First-principles data

- orthorhombic CeCoGe2 [Cmcm]: PBEsol, Reuss's bound at 300 K Reuss-averaged bulk modulus at 300 K (PBEsol) 111 GPa
- scheelite-type calcium molybdate [I41/a]: r2SCAN conduction-band effective mass 3.02 m₀
- L21 ScPd2Al: PBEsol formation enthalpy -0.96 eV atom⁻¹
- cubic LuNi2Al [Fm-3m]: PBEsol net magnetic moment μ 0.00 Bohr magnetons per atom
- Th2CN [R-3m]: PBEsol ratio of the resistivity along the least conductive direction to that along the most conductive 1.22, e-ph-limited resistivity at 300 K, minimised over current direction 24.76 μΩ-cm, resistivity of a square wire of width 8 nm at 300 K 43.0 μΩ-cm, electron mean free time in the Drude model at 300 K 7.8 fs, plasma frequency (PBEsol) 4.71 eV, phonon-limited electrical resistivity at 77 K from the Ziman formula 2.54 μΩ-cm
- NaAgCdSe2 [P3m1]: r2SCAN theoretical E_g 0.26 eV
- hexagonal Mg3Zn [P63/mmc]: r2SCAN theoretical E_g 0.00 eV
- trigonal rubidium hexafluorogermanate: HSE06 theoretical smallest direct gap 8.83 eV
- Cs2TlAlF6 [Fm-3m]: r2SCAN formation enthalpy -3.21 eV atom⁻¹
- A15 Mo3Al: r2SCAN theoretical E_g 0.00 eV; vs experiment: band gap = 0 eV (a metal, no gap)
- rhombohedral Ca2SbBr [R-3m]: HSE06 theoretical smallest direct gap 1.54 eV
- rhombohedral KLuO2 [R-3m]: a calculation of effective masses (r²SCAN on HSE06's structure, without spin-orbit coupling) hole effective mass in the lightest direction 1.18 m₀, maximum eigenvalue of the hole effective-mass tensor 11.78 m₀, separation ΔE between the top valence band and the next lower band at the hole band edge 0.00 eV, minimum energy separation to the next conduction band for states near the CBM 2.00 eV, minimum energy spacing between the highest and second-highest valence bands near the band edge 0.00 eV